Simulation summary

Crystal & Space group & System & experiment & Method & Result \\
\hline
TiNbCN & P3m1 & - & - & GGA-PBEsol & elastic modulus C$_{13}$ 106.4 GPa; elastic modulus C$_{33}$ 736.8 GPa; elastic modulus C$_{44}$ 52.47 GPa; Drude plasma energy ħω_p averaged over directions 3.784 eV; in-plane Drude plasma frequency 4.097 eV; Drude plasma energy ħω_p along the c axis 3.062 eV \\
AlBPSb & P3m1 & uniaxially strained by +1.6% along [0001] & - & MACE-MPA-0 (machine-learned potential) & V/N 20.4 Å³ per atom \\
γ''-NbNi3 & I4/mmm & - & volume 12.14 Å³/atom (diffraction) & GGA-PBEsol & V/N 11.9 Å³ per atom \\
CdO & Fm$\bar{3}$m & (111) in-plane biaxial strain of +0.75% & unstrained CdO (Fm-3m): optical gap 2.5 eV & GGA-PBE & calculated band gap E$_g$ 0.00 eV \\